Compound & Space group & Case & Method & Remark & Result & experiment \\
\hline
cubic BaTiO3 & - & +1% [110] uniaxial strain & PW91+U & - & mean atomic volume 13.4 Å^3/atom & unstrained BaTiO3 (Pm-3m): volume = 12.86 Å³/atom (diffraction) \\
InGa2P3 & Cmc21 & -1% uniaxial strain along [100] & PET-OMAD-S (machine-learned potential) & - & energy relative to the unstrained structure 0.741 meV atom⁻¹; uniaxial tensile stress (negative in compression) -1.088 GPa & - \\
Cd2Si2P3I3 & #8 & at 4 GPa & rev-vdW-DF2 & - & largest Si–ligand distance in the first coordination shell 2.525 Å; change in cell volume -10.90 % & - \\
NbSeTe & #187 & P-6m2 chemical order, 30% hetero-pairs & PBE+D3(BJ) & doubtful & average DOS within approximately ±0.4 eV of the Fermi level 0.818 states/eV per atom & - \\
AlTaO4 & #13 & - & PBE+rVV10L & - & calculated VBM–CBM gap 3.72 eV & - \\
B32 NaIn & - & - & GGA-PBE & doubtful & ΔE relative to C2/m -70.49 meV atom⁻¹ & - \\
WS2 & - & 2D sheet, ε_biax = +0.5% in plane & HSE06 & - & calculated VBM–CBM gap 2.34 eV & - \\
NiMoAl10 & P312 & -1% biaxial strain in the (0001) plane & AM05 & - & average DOS within approximately ±0.4 eV of the Fermi level 0.486 states/eV per atom; energy relative to the unstrained structure 1.978 meV atom⁻¹; half-trace of the in-plane stress tensor (compression negative) -2.246 GPa & - \\
SiGe & #44 & +1% biaxial strain parallel to (001) & GFN1-xTB (tight binding) & - & lowest zone-center optical phonon frequency (negative if imaginary) 56.23 1/cm & - \\
Ge2MoCrS6 & - & 2D sheet & HSE06 & not the ground state; doubtful & largest on-site spin moment 3.057 μ_B & - \\
Rb2BrI & P4/mmm & - & LDA & - & bulk modulus B0 24 GPa & - \\
Cs2Pb2Cl3Br3 & Cm & +1.6% biaxial strain in the (100) plane, other dimensions held & GGA-PBEsol & - & effective mass of electrons 0.26 m_e & - \\
Sr2TiZnO6 & P4/mmm & - & MACE-MPA-0 (machine-learned potential) & - & elastic stiffness constant C44 51.76 GPa & - \\
IrCo2Si6 & #164 & - & r²SCAN & - & calculated VBM–CBM gap 0.00 eV & - \\
Ge2N2O & Cmc21 & - & LDA & - & ΔEf -0.79 eV/atom & - \\
Ti3Pt2NiGe3 & #119 & - & GW (G₀W₀@PBEsol) & - & calculated direct gap Eg,dir 0.996 eV & - \\
TiMoSi & F-43m & - & r²SCAN & - & mean atomic volume 17.6 Å^3/atom & - \\
LiCuBr2 & #115 & -1.5% biaxial strain parallel to (001) & PBE+D3(BJ) & - & unit-cell parameter a 4.065 Å; unit-cell edge length c 5.276 Å; theoretical density 4.386 g/cm3; avg. NN distance rNN 2.477 Å; shortest Li–X distance (X in the first shell) 2.477 Å; largest Li–ligand distance in the first coordination shell 2.477 Å & - \\
TaAg & #65 & in the unit cell of WAg & GGA-PBEsol & - & average DOS within approximately ±0.2 eV of the Fermi level 0.677 states/eV per atom; mean carrier speed at the Fermi energy 5.840 10⁵ m/s & - \\
ZrVMoSi6 & #3 & +1.6% biaxial strain parallel to (001) & GGA-PBEsol & - & average DOS within approximately ±0.2 eV of the Fermi level 0.383 states/eV per atom; energy relative to the unstrained structure 9.150 meV atom⁻¹; half-trace of the in-plane stress tensor (compression negative) 6.322 GPa & - \\
TiO2 & P3121 & +1% uniaxial strain along [11-20], other dimensions held & GFN1-xTB (tight binding) & - & energy relative to the unstrained structure 0.418 meV atom⁻¹; uniaxial tensile stress (negative in compression) 0.783 GPa & - \\
Co4InGa & P-6m2 & - & LDA & - & average DOS within approximately ±0.2 eV of the Fermi level 1.671 states/eV per atom; degree of spin polarisation around EF -64.40 %; largest on-site spin moment 1.312 μ_B & - \\
GaAl7As8 & P-4m2 & +1% biaxial strain in the (001) plane & HSE06 & - & calculated direct gap Eg,dir 1.994 eV & - \\
W3MoS8 & #44 & -1% biaxial strain parallel to (010) & GGA-PBE & - & harmonic average of the effective mass of holes over crystal directions 0.685 m_e & - \\